First-principles data

SrSnP2O8 (C2/m) | DD-RSH-CAM | calculated E$_{g}$^dir: 8.624 eV
orthorhombic silicon disulfide (Ibam, #72), -0.75% uniaxial strain along [010] | DD-PBE0 | calculated E$_{g}$^dir: 4.881 eV
Mg2PdO4 (Cmmm) | HSE | calculated E$_{g}$^dir: 3.540 eV | hole eff. mass (directional harmonic avg.): 1.999 m_e
Al2Se2ClBr (Cm), on the lattice of Al2Te2ClBr | HISS+SOC | calculated E$_{g}$^dir: 4.297 eV
AgCuCdSnTe4 (I-4), on the lattice of AgCuZnSnTe4 | EV93 | calculated E$_{g}$^dir: 0.275 eV
CsK$_{4}$CuO$_{2}$Se (P4/mmm, #123), +1.5% uniaxial strain along [001], other dimensions held | HISS | calculated E$_{g}$^dir: 3.087 eV
Bi$_{2}$S$_{3}$ (bismuth(III) sulfide) (R-3m, #166) | MN12-SX | calculated E$_{g}$^dir: 1.600 eV; vs expt.: Bi2S3 (Pnma): smallest direct gap 1.7 eV (electrodeposited film)
MgSiAs$_{2}$ (magnesium silicon arsenide) (Pna2$_{1}$, #33) | HSE | calculated E$_{g}$^dir: 2.306 eV; vs expt.: MgSiAs2 (I-42d): band gap 1.83 eV
Ba$_{4}$SeTe$_{3}$ (Cmmm, #65) | mBJ | calculated E$_{g}$^dir: 2.374 eV
ScAlO3 (R3c) | DFT-LDA | calculated E$_{g}$^dir: 4.891 eV
CdTe (cadmium telluride), at 4 GPa | GGA-PBEsol | calculated E$_{g}$^dir: 0.884 eV; vs expt.: CdTe (F-43m) at ambient pressure: band gap 1.44 eV (298 K)
Sr$_{3}$CaBr$_{8}$ (I4/mmm, #139) | HSE12s | calculated E$_{g}$^dir: 5.287 eV | modulus of rigidity (Hill average): 9.51 GPa | Hill Young's modulus E$_{H}$: 25.88 GPa | single-crystal elastic constant C11: 65.72 GPa | single-crystal elastic constant C12: 13.84 GPa | single-crystal elastic constant C13: 13.79 GPa
C40 chromium disilicide, +1.5% uniaxial strain along [11-20] | r²SCAN | calculated E$_{g}$^dir: 0.753 eV; vs expt.: unstrained CrSi2 (P6222): smallest direct gap 0.67 eV (optical absorption)
BaPtTeO6 (P312) | DD-r2SCANH | calculated E$_{g}$^dir: 4.952 eV
NaGeAs (P6$_{3}$mc, #186) | B3PW91 | calculated E$_{g}$^dir: 1.565 eV
B$_{3}$N$_{2}$P (I-4m2, #119), -0.8% uniaxial strain along [110] | GGA-PBEsol | calculated E$_{g}$^dir: 1.426 eV
MgZn4Se3Te2 (Cm), +2% biaxial strain in the (001) plane, other dimensions held | HSE12s | calculated E$_{g}$^dir: 2.188 eV
Pb$_{2}$CdI$_{6}$ (P-31m, #162), at 3 GPa | HSE06+D3 | calculated E$_{g}$^dir: 3.098 eV
YAlO3 (R-3c), on the lattice of PrAlO3 | rMS-RPBEl | calculated E$_{g}$^dir: 5.413 eV
KNaAg$_{2}$C$_{4}$N$_{4}$ (P2/m, #10), at 2 GPa | GGA-PBEsol | calculated E$_{g}$^dir: 2.615 eV
BaPb$_{3}$O$_{4}$ (I4mm, #107) | PBEsol+D3(BJ) | calculated E$_{g}$^dir: 2.319 eV
SrGa$_{2}$H$_{6}$ (R3m, #160) | r2SCAN+rVV10 | calculated E$_{g}$^dir: 2.780 eV
CaClI (C2/m, #12) | PBEsol+D3 | calculated E$_{g}$^dir: 4.054 eV
PbSe (lead selenide) (R3m, #160) | HSE | calculated E$_{g}$^dir: 2.194 eV; vs expt.: PbSe (rocksalt, Fm-3m): smallest direct gap 0.29 eV (300 K, direct)